First-principles data

rev-vdW-DF2 run on 1T-nickel ditelluride finished: density = 7.676 g/cm³, mean distance to the nearest neighbour = 2.592 Å, lattice constant a = 3.867 Å, lattice constant c = 5.244 Å, mean distance from the Ni site to its 6 nearest neighbours = 2.592 Å [experimental value: density 7.74 g/cm³ (CdI2 type, X-ray density, X-ray powder diffraction), a = 3.855, c = 5.266 Å (295 K, powder X-ray diffraction)]